Simulation summary

Task: estimate the DFT-r2SCAN result for Zr27VTe26 (P-6m2, hexagonal).
Answer: magnetic moment per atom 0.10 Bohr magnetons per atom

Task: estimate the DFT-r2SCAN result for AgGe2SbTe4 (Pm).
Answer: magnetic moment per atom 0.00 Bohr magnetons per atom

Task: estimate the DFT-r2SCAN result for AgHg2BS4 (I-42m).
Answer: ΔE_f -0.27 eV per atom

Task: estimate the DFT-r2SCAN result for Ca2PI (R-3m).
Answer: mean atomic volume 29.7 Å³/atom
Measurements on Ca2PI (R-3m) find a volume of 29.75 Å³/atom (diffraction).

Q: What does r²SCAN+rVV10 give for Cd2SeS (Pna21, orthorhombic)?
A: The ΔE_f is -0.76 eV per atom.

Task: estimate the r²SCAN+rVV10 result for UCo3Si2 (C2/m).
Answer: ΔE_f -0.45 eV per atom

Q: What does r²SCAN+rVV10 give for Mg3NF3 (Pm-3m)?
A: The ΔE_f is -2.85 eV per atom.

Q: What does r²SCAN+rVV10 give for the (10-1) surface plane of C3AsN3F8 (C2/c, monoclinic)?
A: The γ_surf is 0.13 J/m².